Calculated properties

Crystal & Space group & Method & V/N [Å³/atom] & experiment \\
\hline
SrAuSn₂ intermetallic & Cmcm & DFT-PBEsol & 26.9 & - \\
Co7Pt & Immm & SevenNet-l3i5 (machine-learned potential) & 11.6 & - \\
hafnium tin sulfide Hf₄SnS₁₀ & C2/m & r²SCAN+D3(BJ) & 22.4 & - \\
V6Nb & R-3 & DFT-PBEsol & 13.6 & - \\
V₃Ru intermetallic & Fm3̄m & DFT-r2SCAN & 13.1 & - \\
Cs2NaYCl6 & Fm-3m & DFT (LDA) & 28.0 & volume = 30.97 Å³/atom (diffraction) \\
barium aluminum telluride BaAl₂Te₄ & P4/nbm & DFT-HSE06 & 35.7 & volume = 34.77 Å³/atom (diffraction) \\
Be₂Mg₄TeSe₂S₃ & Cm & r²SCAN+D4 & 22.3 & - \\
SrCa3Si2 & Pmc21 & PET-OMat-S+D3(BJ) (machine-learned potential) & 27.7 & - \\
BeZnSiGeAs₄ & I4̄ & GAM & 21.9 & - \\
Pt₂AuCu intermetallic & R3̄m & DFT-PBEsol & 14.7 & - \\
rubidium platinum sulfide Rb₂Pt₃S₄ & Fmmm & SevenNet-0 (machine-learned potential) & 27.0 & volume = 25.59 Å³/atom (diffraction) \\